crystal; space group; case; lab value; method; average volume per atom [Å3/atom]
AlSbO4; P3121; -; -; PBEsol; 15.4
BaLaZn2Ga2; P-3m1; -; -; PBEsol; 24.7
Li2Zn3Al; R-3m, rhombohedral; -; -; HSE06; 16.4
NbRh; P2/m, monoclinic; P = 6 GPa; NbRh (P4/mmm) at ambient pressure: volume 15.38 Å³/atom (diffraction); PET-OMat-S (machine-learned potential); 15.6
Cu2SnS2Se; Imm2; -; -; r²SCAN; 21.0
α-titanium; -; +1% uniaxial deformation along [0001]; unstrained Ti (P63/mmc): volume 17.66 Å³/atom (diffraction); GFN1-xTB (tight binding); 18.3
InYAl4; P-3m1, trigonal; -; -; PBEsol; 19.6
SrSnF6; R-3, rhombohedral; -; -; PBEsol; 13.2
ordered MgS0.5Te0.5; R3m, rhombohedral; -; -; PBEsol; 27.5
CsRbLi4I6; C2/m; -; -; r²SCAN; 36.7
ScNaO2; R-3m, rhombohedral; -; -; SevenNet-l3i5 (machine-learned potential); 14.5
YAuOS; R-3m; -; -; GAM; 18.4
In6N3PAs2; P31m; -; -; r2SCAN+D3(BJ)+SOC; 20.8
lead(IV) sulfide (PbS2); I4/mcm, tetragonal; -; -; PET-OMat-S (machine-learned potential); 24.2
CaZnSn; P6_3mc, hexagonal; P = 0.5 GPa; CaZnSn (P63mc) at ambient pressure: volume 23.86 Å³/atom (diffraction); SevenNet-l3i5 (machine-learned potential); 24.0
La2PtSe; R-3m, rhombohedral; -; -; HSE06; 28.5
Y2AgSn; Amm2, orthorhombic; -; -; PBEsol; 25.6
Li3BiS4; I-42m, tetragonal; -; -; HSE06; 22.4
AgTlS; P4/nmm; -; -; r2SCAN+rVV10; 23.2
Nb2Ru; I4/mcm, tetragonal; -; -; HISS; 17.0
Co3NiSi8; Pm-3m, cubic; -; -; HISS; 12.3
LaYCo; Immm, orthorhombic; P = 8 GPa; -; r2SCAN-L; 22.7
Li2ScBiTe4; P2/m; -; -; HSE06; 27.8
Ti2CN4; P-3m1; -; -; HSE06; 10.4